First-principles data

[WC] B27-titanium monoboride, +2.25% shear strain between [001] and [010]: N(E) within ~0.2 eV of E_F = 0.496 states/eV per atom
[GGA-PBE] SrCuO2 [Cmcm], -1% biaxial strain in the (001) plane: computed band gap = 0.00 eV [expt.: SrCuO2 (Cmcm): optical gap 1.42 eV (roughly, for light polarised along the Cu–O chains, at 300 K, by optical absorption and photoreflectance, on a single crystal)]
[PET-OMAD-S+D3(BJ) (machine-learned potential)] ordered AgAl₀.₅Ga₀.₅S₂ [I4̄, #82]: volume per atom = 20.2 Å³ per atom
[MACE-MPA-0 (machine-learned potential)] iron monoboride [Pnma, #62], -1% biaxial strain in the (001) plane: volume per atom = 7.7 Å³ per atom [expt.: unstrained FeB (Pnma): volume 8.23 Å³/atom (300 K, diffraction)]
[PET-OMat-S (machine-learned potential)] VTiHfN₃ [P3m1, #156] (remark: without LO-TO splitting): maximum zone-center phonon frequency (no LO-TO splitting) = 555 cm-1
[GGA-PBE] cadmium dichloride, 2D slab: valence band maximum below the vacuum level = 8.05 eV
[SevenNet-0 (machine-learned potential)] ordered BaZr₀.₅Ti₀.₅O₃ [P4/mmm, #123], -2% biaxial strain in the (001) plane: strain energy per atom = 11.74 meV atom⁻¹, average in-plane stress (tensile positive) = -6.826 GPa
[RPBE] ordered MgSn₀.₅Si₀.₅O₃ [R3, #146] (remark: doubtful): orientationally averaged effective hole mass (harmonic average) = 2.148 m_0
[HSE06@PBE] cubic caesium lead fluoride, +1.5% biaxial strain in the (001) plane: computed band gap = 4.04 eV
[B3LYP] Ca₃GeO [Imma, #74]: computed band gap = 1.05 eV [expt.: optical gap 0.8 eV (from a Tauc plot for a direct gap, at room temperature, by diffuse reflectance, on a pressed powder)]
[LDA] CdSnGe₂N₄ [Cm, #8]: computed band gap = 0.17 eV
[revPBE+D3(BJ)] AgCuS [Cmcm]: computed band gap = 0.25 eV [expt.: AgCuS (room-temperature orthorhombic (beta), Cmc21): band gap 1.25 eV (powder, 300 K, diffuse reflectance)]
[GGA-PBE] NbMoCN [R3m, #160], at 3 GPa: computed band gap = 0.00 eV
[GGA-PBE] Al₄CuIr [P4/mmm, #123]: volume per atom = 17.1 Å³ per atom
[PET-MAD-S 1.6+D3(BJ) (machine-learned potential)] GaLiF₄ [R3̄m, #166]: lowest Γ-point phonon frequency excluding acoustic modes (imaginary reported as negative) = -59.68 cm-1
[PBE0@PBE] ordered Sn₀.₅Si₀.₅O₂ [Cmmm, #65], +1.5% biaxial strain in the (010) plane, other dimensions held: computed E_g (direct) = 4.321 eV
[r²SCAN] W₃NbS₈ [P6̄m2, #187], +2% uniaxial strain along [0001]: N(E) within ~0.4 eV of E_F = 0.183 states/eV per atom
[r²SCAN] manganese(II) aluminate spinel (remark: doubtful): orientationally averaged effective hole mass (harmonic average) = 2.342 m_0
[r²SCAN] PtGe2 [I4/mmm]: formation energy from the elements = 0.13 eV/atom
[MACE-MPA-0 (machine-learned potential)] Mn₂BeS₂Se [P3m1, #156] (remark: not the ground state): volume per atom = 19.9 Å³ per atom
[GGA-PBEsol] PbZrSr₂O₆ [Fm3̄m, #225]: volume per atom = 14.6 Å³ per atom
[GGA-PBEsol] delafossite copper scandium oxide [R3̄m, #166]: volume per atom = 12.6 Å³ per atom [expt.: volume 12.75 Å³/atom (diffraction)]
[GGA-PBEsol] ordered Hf₀.₅Ti₀.₅O₂ [I4̄m2, #119], +1% uniaxial strain along [001]: computed band gap = 2.29 eV [expt.: Hf0.5Ti0.5O2 (orthorhombic, Pbcn): optical gap 3.42 eV (film, annealed, indirect allowed transition, XPS Hf:Ti 0.38:0.62, optical absorption)]
[GGA-PBEsol] Sn₂Pb₄P₂O₁₃ [Imm2, #44]: formation energy from the elements = -1.60 eV/atom